C3H9In (space group P42/n), at 3 GPa by rVV10 => lowest zone-center optical phonon frequency (negative if imaginary) -111.0 1/cm
hexagonal ZrMn6GaPb5 (space group P-6m2) by DFT-LDA (remark: not the ground state) => magnetic moment per atom 1.09 μB/atom
cubic nickel disilicide (space group Fm-3m), +1.5% (001) biaxial strain by r²SCAN => lowest zone-center optical phonon frequency (negative if imaginary) 310.0 1/cm
CsCl-type AgLa (space group Pm-3m) by r²SCAN => enthalpy of formation -0.28 eV/atom
tetragonal NaLaSi2O6 (space group P4/mmm) by revTPSS => conduction-band effective mass 0.36 m_0
monoclinic PtRuNiSi3 (space group Pm) by r²SCAN => enthalpy of formation -0.51 eV/atom
hexagonal ScAuIn (space group P-62m) by BLYP => volume per atom 22.1 A^3/atom
Y3Co3Sn (space group Cmcm) by r²SCAN => volume per atom 20.3 A^3/atom
orthorhombic ordered MgSe0.125Te0.875 (space group Fmm2) by MACE-MPA-0 (machine-learned potential) => enthalpy of formation -0.94 eV/atom
rhombohedral ordered Hg0.4Cd0.6Te (space group R3m) by HSE => density 6.467 g/cm3, mean nearest-neighbour (NN) spacing 2.841 Å, lattice parameter a 4.643 Å, unit-cell edge length c 56.79 Å, average nearest-neighbor distance at the 4-coordinate Cd site 2.842 Å
monoclinic ordered In0.8Ga0.2P0.4As0.6 (space group Cm) by GGA-PBEsol => enthalpy of formation -0.21 eV/atom
rhombohedral Co5In2Ni (space group R3m), -2% (10-10) biaxial strain by GGA-PBEsol => density of states within about 0.2 eV of the Fermi energy 1.077 states/eV per atom, spin polarization near E_F -63.97 %, maximum spin magnetic moment on a single atom 1.868 μB, energy difference ΔE with respect to the unstrained lattice 7.056 meV atom⁻¹, ⟨σ_∥⟩ (tension positive) -4.228 GPa
PdTe (space group Fm-3m) by r²SCAN => volume per atom 21.6 A^3/atom; vs measured: PdTe (P63/mmc): volume = 21.17 Å³/atom (diffraction)
orthorhombic silver thioaluminate (space group Pna21) by r²SCAN => volume per atom 21.3 A^3/atom; vs measured: AgAlS2 (P3m1): volume = 18.14 Å³/atom (diffraction)
Na2ZnMnCl6 (space group R3) by PET-OMat-S (machine-learned potential) => single-crystal elastic constant C44 9.04 GPa, Poisson's ratio (Voigt–Reuss–Hill average) 0.367, longitudinal wave velocity of the polycrystalline aggregate 4.058 km s⁻¹, transverse acoustic velocity v_T in polycrystalline form 1.859 km s⁻¹, Debye temperature Θ_D from the average sound velocity 219.8 K
orthorhombic cadmium silicon diarsenide (space group Ama2) by MACE-MPA-0 (machine-learned potential) => lowest zone-center optical phonon frequency (negative if imaginary) 16.62 1/cm